Simulation summary

rock-salt LiBr (space group Fm3̄m) by HSE06@PBE => computed widest DOS gap near the Fermi level E_F 6.123 eV, computed gap between the highest occupied and lowest unoccupied levels 6.123 eV [measured: band gap 7.6 eV (NaCl structure)]
In₃AgNi (space group P3m1) by LDA (remark: doubtful: it includes the strain energy of another functional's geometry) => E_f -0.04 eV/atom
NiPtCo(100) surface (space group Imm2), 4.0 Å thin film by PBE => total magnetic moment per atom 1.11 Bohr magnetons per atom
ordered Si₀.₅Ge₁.₅As₂O (space group P1) by PBEsol => computed E_gap 0.48 eV
ordered Ta₀.₆Nb₀.₄ (space group C2/m) by MACE-MPA-0 (machine-learned potential) => E_f -0.01 eV/atom
AlGaInAs₃(101̄0) surface (space group P6₃mc), 7.1 Å thin film by r²SCAN+SOC (remark: doubtful: it includes the strain energy of another functional's geometry) => γ_surf 0.57 J/m2
AlIn₂As₃(100) surface (space group I4̄m2), 10.5 Å thin film by LDA (remark: doubtful: it includes the strain energy of another functional's geometry) => γ_surf 0.72 J/m2
NbAs (space group I4₁md) by PBEsol => cell volume per atom 17.1 Å^3/atom [measured: volume 17.39 Å³/atom (diffraction)]
SnSi₅(010) surface (space group Imm2), H-passivated thin film, t = 5.9 Å by HSE06 => electron affinity χ 2.93 eV
marcasite-type CuSe₂, neutral interstitial H, 24 atoms per supercell by PBE => mean density of states in a window of roughly ±0.4 eV centred on E_F 0.416 states/eV per atom
ordered Hf₀.₅Ti₀.₅O₂(100) surface (space group Pmma), 3.9 Å thin film by r²SCAN => γ_surf 0.88 J/m2
MgFeF4 (space group Cmmm), (100) surface, 6.7 Å film by r²SCAN => largest single-site spin moment (m_max) 3.347 μ_B
BiNbLi₂O₆ (space group R3), Ti incorporated on the Nb sublattice, 1 of 4 replaced by PBE (remark: doubtful) => net spin magnetisation per cell 0.999 μ_B
ordered Ta₀.₅Nb₀.₅SSe (space group Cm) by PBE+D3(BJ) => E_f -1.00 eV/atom
WNbSSe₃ (space group P3m1), neutral antisite Nb on the W sublattice, 24 atoms per supercell by rev-vdW-DF2 (remark: doubtful) => mean density of states in a window of roughly ±0.4 eV centred on E_F 0.542 states/eV per atom
MoSeTe (space group P3m1), sheet, 2 layers by HSE06 => computed minimum direct band gap 1.323 eV
ordered Sn₀.₅Ge₀.₅O₂ (space group Cmmm) by rVV10 => compression modulus 188 GPa
Al₆NbTi (space group C2/m) by PBE => mean density of states in a window of roughly ±0.2 eV centred on E_F 0.334 states/eV per atom
Pb2CGe (space group R3m) by SevenNet-l3i5 (machine-learned potential) => C44 7.90 GPa
Sc2In2AlN5 (space group C2/m), (100) surface, 4.6 Å film by PBEsol => γ_surf 2.48 J/m2
RuNiSi (space group Pm), neutral Ni vacancy (site 3 of 4), 24-atom cell by r²SCAN => mean density of states in a window of roughly ±0.4 eV centred on E_F 0.647 states/eV per atom
ordered Mg₀.₂₅Zn₀.₇₅O (space group Pm3̄m) by PBE => polycrystalline shear modulus in the Voigt-Reuss-Hill approximation 74.27 GPa, VRH-averaged elastic modulus E 193.3 GPa, Γ-point frequency of the computational cell's topmost phonon branch 456.2 1/cm, formation energy referenced to the Fm3̄m phases of ZnO and MgO -4.056 meV/atom, ν_VRH 0.301, v_L (polycrystal) 6.675 km s⁻¹
orthorhombic ZnAs(001) surface, 11.5 Å thin film by PBE => average distance from each atom to its closest neighbor 2.450 Å, slab thickness d between the centres of the outermost atoms 9.502 Å, smallest interatomic separation 2.407 Å
CdSe(112̄0) surface (space group P6₃/mmc), 10.2 Å thin film by PBEsol => γ_surf 0.43 J/m2